DFT results

formula; space group; system; method; volume per atom [A^3/atom]; lab value
Mn3Co3Ni2; Immm; +1% biaxial strain in the (100) plane; PET-OMat-S (machine-learned potential); 12; -
Y2GaAl4Si; Amm2; -; PBEsol; 19; -
Ga5Al3P8; Amm2; -1% uniaxial strain along [001]; PBEsol; 20; -
FeTe3; #11; -; rev-vdW-DF2; 25; -
SrO; #194; biaxial ε_∥ = -1%, (11-20) plane; HSE06; 17; unstrained SrO (Fm-3m): volume 17.18 Å³/atom (diffraction)
LaFe2O; #74; -; PBEsol; 15; -
MoSi2-type Ti2Pd; I4/mmm; +1.5% uniaxial strain along [001]; PET-OMat-S (machine-learned potential); 16; unstrained Ti2Pd (I4/mmm): volume 16.00 Å³/atom (diffraction)
ZnPd3Sr2Ge4; #115; under uniaxial strain of -0.5% in the [001] direction; HSE06; 20; -
elpasolite InNaCs2F6; -; -; r2SCAN; 18; volume 17.65 Å³/atom (diffraction)
W2RuPd2Si4; P3m1; -; HSE06; 16; -
TiSe; #62; -; r2SCAN; 18; volume 17.56 Å³/atom (diffraction)
PtSr2Ge; #160; -; MACE-MPA-0 (machine-learned potential); 33; -
CuFePb; P4/nmm; -; rVV10; 18; -
CsCl-type BiTh; -; -; r2SCAN; 31; -
PdPt2La3Mg3; #189; biaxial ε_∥ = +0.5%, (0001) plane; PBEsol; 23; -
C6H12; #14; -; rVV10; 7; volume 8.02 Å³/atom (110 K, diffraction)